rutile RuO₂ ((001) plane strained biaxially by +1.5%) was studied in DFT (PBE), where its electronic DOS in a window of about ±0.2 eV centered on the Fermi energy equals 0.632 states/eV per atom, its E_strain equals 5.777 meV atom⁻¹ and its mean in-plane stress (negative in compression) equals 5.505 GPa. Within HSE06@PBE, ordered Ga₀.₇₅Al₀.₂₅P in P4̄m2, #115 is found to have a calculated VBM–CBM gap of 2.2 eV. Within DFT (PBEsol), rock-salt ScN in Fm-3m is found to have a unit-cell edge length a of 4.466 angstrom, a ρ of 4.397 g cm⁻³, a ⟨d_NN⟩ of 2.233 angstrom, a shortest N–neighbor distance in the first coordination shell of 2.233 angstrom and a longest N–X distance (X = first-shell neighbor) of 2.233 angstrom. In the lab, ScN (Fm-3m) shows a = 4.509 Å (diffraction) and a density of 4.21 g/cm³ (B1). ordered Mg₀.₅Cd₀.₅Se in P4̄m2, #115 was studied in PBE0@PBE, where its calculated VBM–CBM gap equals 3.1 eV.